DFT results

Crystal  Space group  System  Functional  Remark  Result  experiment
KFeNiF5  Imma  -  PBE+U  -  max. atomic spin moment ms 3.780 Bohr magnetons  -
monoclinic Al4Mn8Sc  C2, monoclinic  -  DFT (PBE)  -  max. atomic spin moment ms 2.170 Bohr magnetons  -
hexagonal manganese monosulfide  P6_3/mmc, hexagonal  on the lattice of MnSe  DFT (PBE)  -  max. atomic spin moment ms 4.014 Bohr magnetons  unstrained MnS (α, Fm-3m): ordered moment 5 μB (for Mn, low temperature, neutron diffraction)
rhombohedral VTiO3  R3c, rhombohedral  -2.4% biaxial strain in the (11-20) plane, other dimensions held  DFT (PBE)  -  max. atomic spin moment ms 1.392 Bohr magnetons; mean biaxial stress (tension positive) -7.070 GPa  -
tetragonal VTaSe5  I4mm, tetragonal  -  DFT (PBE)  doubtful  max. atomic spin moment ms 0.281 Bohr magnetons  -
monoclinic CrNaSe2  C2/m, monoclinic  at 2 GPa  HSE06 hybrid DFT  not the ground state  max. atomic spin moment ms 3.151 Bohr magnetons  CrNaSe2 (R-3m) at ambient pressure: ordered moment 2.3 μB (for Cr, neutron diffraction)
Li2MgMn3O8  R-3m  -  DFT (PBEsol)  -  max. atomic spin moment ms 2.766 Bohr magnetons  Li2MgMn3O8 (cation-ordered cubic spinel, P4332): ordered moment 3 μB (powder, for Mn, 1.8 K, SQUID magnetisation isotherm up to 7 T)
trigonal ReMo2NbS8  P3m1, trigonal  -1.5% biaxial strain in the (0001) plane  HSE06 hybrid DFT  doubtful: the k-mesh, or the interpolation on it, may be too coarse  max. atomic spin moment ms 0.713 Bohr magnetons  -
V2TaNbO8  Imm2  spins alternating (001) planes  DFT (PBEsol)  -  max. atomic spin moment ms 1.493 Bohr magnetons; total energy referenced to the ferromagnetically initialised calculation 122.3 meV per V atom  -
Li2MnV3O8  P63mc  +3% shear strain between [1-100] and [0001]  SCAN  -  max. atomic spin moment ms 4.165 Bohr magnetons  -
Li2NiW2O8  P-1  -1% biaxial strain in the (010) plane  DFT (PBE)  -  max. atomic spin moment ms 1.563 Bohr magnetons; energy difference ΔE with respect to the unstrained lattice 1.692 meV atom⁻¹; mean biaxial stress (tension positive) -2.293 GPa  Li2NiW2O8 (P-1): ordered moment 1.8 μB (for Ni, at 1.5 K, by neutron diffraction, on a powder)
cubic europium monosulfide  Fm-3m, cubic  -  PBEsol+U  -  max. atomic spin moment ms 6.816 Bohr magnetons  -
orthorhombic FeCoLi2F7  Imma, orthorhombic  -  r2SCAN meta-GGA  -  max. atomic spin moment ms 4.270 Bohr magnetons  -
orthorhombic CoNaKO2  Cccm, orthorhombic  -  r2SCAN meta-GGA  -  max. atomic spin moment ms 2.490 Bohr magnetons  -
EuCO3  R3m  at 6 GPa  DFT (PBE)  -  max. atomic spin moment ms 6.645 Bohr magnetons  -
monoclinic Fe2PbO4  Cc, monoclinic  +0.75% shear strain between [010] and [001]  DFT-LDA  -  max. atomic spin moment ms 3.695 Bohr magnetons  -
tetragonal Al2RuLa3O9  P4/mmm, tetragonal  -  LAK  doubtful  max. atomic spin moment ms 0.745 Bohr magnetons  -
monoclinic NbHf2TiO8  P2, monoclinic  -1.5% uniaxial strain along [010]  DFT (PBEsol)  -  max. atomic spin moment ms 0.417 Bohr magnetons; energy difference ΔE with respect to the unstrained lattice 1.085 meV atom⁻¹; applied uniaxial stress (σ > 0 for tension) -1.598 GPa  -
rhombohedral TaGdP2Cl2  R-3m, rhombohedral  -  DFT (PBE)  -  max. atomic spin moment ms 6.859 Bohr magnetons  -
Gd2GaAlO6  R-3  -  DFT (PBE)  -  max. atomic spin moment ms 6.798 Bohr magnetons  -
rhombohedral FeAlBi2O6  R3, rhombohedral  +3% uniaxial strain along [0001]  PBE+U  not the ground state  max. atomic spin moment ms 4.107 Bohr magnetons  -
V2GeO4F2  Pnma  -  HSE06 hybrid DFT  -  max. atomic spin moment ms 1.530 Bohr magnetons  -
trippkeite copper(II) metaarsenite  -  -  DFT (PBEsol)  -  max. atomic spin moment ms 0.606 Bohr magnetons  -
MnP-type iron monoarsenide  Pnma, orthorhombic  -  DFT (PBEsol)  -  max. atomic spin moment ms 0.911 Bohr magnetons  ordered moment 0.5 μB (MnP type, for Fe, double-helical spin order)
MnFeBr6  R3  -  DFT-LDA  -  max. atomic spin moment ms 3.761 Bohr magnetons  -
CoBrCl  -  freestanding sheet  HSEsol  -  max. atomic spin moment ms 2.638 Bohr magnetons  -
rhombohedral Fe3CrO6  R3, rhombohedral  +2% biaxial strain in the (0001) plane  DFT (PBEsol)  -  max. atomic spin moment ms 3.677 Bohr magnetons  -
rhombohedral bismuth iron oxide  R3c, rhombohedral  -  HSE06 hybrid DFT  not the ground state  max. atomic spin moment ms 4.044 Bohr magnetons  ordered moment 3.9 μB (for Fe, give or take 0.2, including the spin that spreads onto neighbouring oxygen, at 5 K, by inelastic neutron scattering, on a single crystal)
tetragonal Al2FeLa3O9  P4/mmm, tetragonal  +0.8% biaxial strain in the (001) plane  DFT (PBEsol)  doubtful  max. atomic spin moment ms 2.093 Bohr magnetons  -
tetragonal SnGd2Si2  P4/mbm, tetragonal  -  PBE+U  -  max. atomic spin moment ms 6.960 Bohr magnetons  -
GdHgPb  P63/mmc  -  DFT (PBEsol)  -  max. atomic spin moment ms 7.294 Bohr magnetons  -
rhombohedral Mn3Co2SbO8  R-3m, rhombohedral  -  r2SCAN meta-GGA  -  max. atomic spin moment ms 4.290 Bohr magnetons  -